Calculated properties

1. Bi₂MgTe₄ (R3̄m): strained cells' levels (r²SCAN, without spin-orbit coupling) DP constant for holes 4.7 eV
2. HfZn₃ (P6₃/mmc), (213̄0)-oriented surface: r²SCAN+rVV10 electron work function 4.54 eV
3. BaAg₂SiS₄ (I4̄2m): r²SCAN+rVV10 min. optical phonon freq. (Γ point) 9 cm-1, highest Γ-point phonon frequency including LO–TO splitting 542 cm-1, largest principal static dielectric constant 10.1
4. Ra3Sr3Sb2N2 (P63/mmc): r²SCAN+rVV10 G-modulus 32 GPa, tensile modulus 77 GPa
5. CaAuGa (Pnma): Ziman's formula (on r²SCAN's electron-phonon coupling, with PBEsol's spin-orbit correction) r2SCAN phonon-limited temperature coefficient of resistivity α at room temperature with any correction for spin-orbit coupling 0.349 % per K
6. Ti₄Co₇Si₆ (Im3̄m), temperature: 300: PET-MAD, anharmonic (SCPH), on a structure that the potential relaxed and DFT didn't minimum static SCPH frequency in the supercell at room temperature with a machine-learning interatomic potential 72 cm-1, static frequency of the softest cell-doubling mode at room temperature (SCPH, machine-learned potential) 81 cm-1, σ^A (300 K, SCPH, MLIP, incl. zero-point motion) 0.17, vibrational free energy at room temperature from SCPH with a machine-learned potential 17.8 meV atom⁻¹, SCPH stabilisation temperature with a machine-learned force field 0.0 K, anharmonicity score at room temperature for classical nuclei from SCPH with an ML potential 0.16
7. Ruddlesden-Popper Ba2PbO4 (I4/mmm), start: r²SCAN: G₀W₀@r²SCAN lowest direct Eg^QP (G0W0 from r2SCAN) 3.09 eV, energy difference between the lowest direct and fundamental quasiparticle gaps (G₀W₀, r²SCAN starting point) 0.55 eV
8. TlIn₅S₈ (Cm): r²SCAN+rVV10 G-modulus 19 GPa, tensile modulus 50 GPa
9. ordered Mg₀.₅Zn₀.₅GeAs₂ (I4̄): r²SCAN+rVV10 r2SCAN-BTE phonon thermal conductivity at room temperature, maximised over all directions 14.12 W/(m K)
10. SnVO₄ (Cmmm), (021)-oriented surface: r²SCAN electron work function 4.81 eV
11. V2B (I4/mcm), (211) surface: r²SCAN electron work function 4.55 eV
12. aluminate sodalite Sr₄Al₆O₁₂Se, (310)-oriented surface: r²SCAN+rVV10 (remark: may be polar) E_surf 1.50 J/m^2
13. luzonite Cu₃AsS₄: r²SCANh calculated Eg (direct) 0.91 eV, calculated fundamental gap including spin–orbit effects 0.78 eV, mass density 4.52 g cm⁻³, ΔE vs. competing phases -4 meV atom⁻¹; vs expt.: band gap = 1.2 eV, density = 4.478 g/cm³ (luzonite, X-ray density)
14. Sc7V9O24 (P1): r²SCAN+U calculated Eg (direct) 1.06 eV
15. Tb₃OsCl₃ (P2₁/m): r²SCAN+rVV10 formation energy per atom -1.70 eV/atom
16. ScGe₂ (Cmmm): r²SCAN formation energy per atom -0.45 eV/atom
17. Mg₃Ge₉B₃₆C (R3m): GGA-PBEsol maximum longitudinal piezoelectric constant e33 1.81 C m⁻², highest longitudinal piezoelectric charge constant 6.4 pC/N, maximum longitudinal piezoelectric voltage coefficient 29.0 mV m/N, maximum shear piezoelectric coefficient 5.3 pC/N, dh 5.1 pC/N, max. k_t² 5.0 %
18. Cu2Ga2Se3S (C2): r²SCAN+rVV10 lattice thermal conductivity along the a axis at room temperature from the Boltzmann transport equation with r2SCAN 8.27 W/(m K), b-axis lattice thermal conductivity at room temperature from the Boltzmann transport equation with r2SCAN 7.79 W/(m K), c-axis phonon thermal conductivity κph at room temperature (Boltzmann transport equation, r²SCAN meta-GGA) 7.40 W/(m K), phonon mean free path at 50% cumulative lattice thermal conductivity at room temperature (BTE, r2SCAN) 213.8 nm, average lattice thermal conductivity κL at room temperature without isotope scattering (Boltzmann transport equation, r2SCAN) 7.90 W/(m K), four-phonon contribution to the total scattering rate of heat-carrying phonons at room temperature (BTE, r2SCAN) 13.2 %
19. A15 Nb₃Si (Pm3̄n): r²SCAN net spin moment 0.00 μB per atom
20. RhIn₂Si₂ (C2/m): r²SCAN net spin moment 0.00 μB per atom
21. Ti₃Co₂Ga₃ (P6̄2m): r²SCAN formation energy per atom -0.48 eV/atom
22. antiperovskite Nd₃PbN, (211)-oriented surface: r²SCAN E_surf 1.02 J/m^2
23. tetragonal SrMoO₄: r²SCAN mass density 4.68 g cm⁻³, ΔE vs. competing phases -254 meV atom⁻¹, E_coh 5.89 eV/atom; vs expt.: density = 4.662 g/cm³ (298 K)
24. La₂MgMnO₆ (R3̄), (112̄3)-oriented surface: r²SCAN+U E_surf 1.58 J/m^2
25. Ti₄ON (P2/m): r²SCAN net spin moment 0.00 μB per atom
26. Hf₂Ge (P6₃/mmc): r²SCAN+rVV10 mass density 12.77 g cm⁻³, ΔE vs. competing phases 261 meV atom⁻¹, E_coh 6.29 eV/atom, DOS at the Fermi level 0.30 per eV per atom
27. Bi2In2Se5 (P-3m1): r²SCAN+rVV10 hyperbolic bandwidth 0.00 eV, CIELAB chroma C*ab 1, L* colour parameter 75, CIELAB red–green component 1, b* (yellowness/blueness) 0.0, plasma energy (minimum over polarisation directions) 0.99 eV
28. NdS₂ (P2₁/c), (100)-oriented surface: r²SCAN+rVV10 E_surf 0.78 J/m^2
29. RbSn₃As₃ (Pnma): r²SCAN+rVV10 r2SCAN-BTE phonon thermal conductivity at room temperature, maximised over all directions 3.49 W/(m K)
30. TiNbRe₂ (Fm3̄m): r²SCAN bulk modulus B0 262 GPa
31. half-Heusler HfPdSn (F-43m): AMSET without the carriers' screening of phonons (r²SCAN's bands fitted to HSE06's, with spin-orbit coupling) AMSET hole drift mobility at T = 600 K 61 cm²/(V s), peak thermoelectric power factor (PF) for holes calculated with AMSET at 600 K 75.8 μW/(cm K²), p-type Seebeck coefficient S (10¹⁹ cm⁻³, 600 K, AMSET) 464 μV/K, peak p-type ZT at 600 K with an assumed lattice thermal conductivity 1.77, AMSET hole mobility along the second-best axis at 600 K 61 cm²/(V s), polar optical phonon scattering rate of holes in the pure crystal at 600 K 37.5 per ps
32. Pd₈Te (I4/mmm), (100)-oriented surface: r²SCAN E_surf 1.35 J/m^2